AuCu2Ba4 [P1, #1], atomic ordering with P1 symmetry | optB88-vdW | density of states within about 0.4 eV of the Fermi level 0.674 states/eV per atom
C5H6O2 [P21/c, #14], under 3 GPa pressure | r²SCAN+D3(BJ) | volume 7.4 Å³/atom; vs experimental value: C5H6O2 (P21/c) at ambient pressure: volume = 9.14 Å³/atom (163 K, diffraction)
NaRbCsAs [P63mc, #186], under 2 GPa pressure | HSE06 | calculated band gap 1.02 eV
Al2NiPd6 [Fmmm, #69] | OFR2 | density of states within about 0.2 eV of the Fermi level 0.607 states/eV per atom
zircon gadolinium vanadate | r2SCAN | mean electron mass 1.09 m_e
Zn3Mg3S4Se2 [P3m1, #156] | r2SCAN | energy of formation -1.24 eV/atom
Sc3InO6 [Cm, #8] | r2SCAN | hole mass (harmonic mean over directions) 2.704 m_e
silicon monotelluride (SiTe) [Cmc21, #36], +1.5% uniaxial deformation along [001] | SCAN0 | calculated band gap 1.69 eV; vs experimental value: unstrained SiTe (amorphous): optical gap = 1.24 eV (mobility edge to mobility edge transition, pump-probe reflectivity)
SnPt5Sb [P4/mmm, #123], under 3 GPa pressure | SevenNet-l3i5 (machine-learned potential) | volume 17.9 Å³/atom
Sn2SiGe2 [R3m] | optB88-vdW (remark: doubtful: it includes the strain energy of another functional's geometry) | energy of formation 0.12 eV/atom
Co4Zr3Si4 [Immm, #71], under biaxial strain of -1.6% in the (001) plane | r2SCAN | volume 13.6 Å³/atom
Sr2CdO3 [C2/c, #15] | PBEsol | mean electron mass 0.29 m_e
Hf2WV2Se10 [P-3m1] | rVV10 | shear modulus (Hill average) 22.52 GPa | Young's modulus (Hill average) 56.52 GPa | elastic constant C11 99.62 GPa | elastic constant C12 26.71 GPa | elastic constant C13 19.36 GPa | elastic constant C33 44.14 GPa
Ru7Co3 [C2/m, #12] | PET-OMat-S (machine-learned potential) | lowest optical phonon at the zone centre (negative if imaginary) 119.7 cm⁻¹
MnLaGe [Pmmn, #59], parallel magnetic moments | PBEsol | net moment 0.61 μB/atom
Al3InBAs5 [Cm, #8] | MACE-MPA-0 (machine-learned potential) | bulk modulus 73 GPa
HgCd5SSe5 [P3m1, #156] | Stillinger-Weber (force field) | elastic constant C44 27.50 GPa | Poisson's ratio (Hill average) 0.270 | longitudinal speed of sound in a polycrystal 3.975 km/s | transverse speed of sound in a polycrystal 2.232 km/s | elastic Debye temperature 245.8 K
AgCu2AsTe4 [I-42m] | PET-MAD-S 1.6 (machine-learned potential) | energy of formation -0.06 eV/atom
WSe2 [P-6m2], at 4 GPa | HSE06+D3 | volume 20.4 Å³/atom; vs experimental value: WSe2 (P63/mmc) at ambient pressure: volume = 20.26 Å³/atom (diffraction)
Cr3Si-type V3Ge | TM | calculated band gap 0.00 eV; vs experimental value: band gap = 0 eV (A15, a metal, no gap)
SnZnRb2Te4 [I-42m, #121], -0.5% uniaxial deformation along [001] | LDA | hole mass (harmonic mean over directions) 0.678 m_e
Ag6CaSb2 [P4/mmm, #123] | r²SCAN-L | volume 21.9 Å³/atom
1T-tin diselenide [P-3m1, #164], under biaxial strain of +1.5% in the (10-10) plane | r²SCAN+D3(BJ) | volume 26.9 Å³/atom; vs experimental value: unstrained SnSe2 (P-3m1): volume = 25.64 Å³/atom (diffraction)
AlGaZnS4 [I-4, #82], biaxially strained by +2.4% in the (001) plane, cell otherwise fixed | PBEsol | mean electron mass 0.24 m_e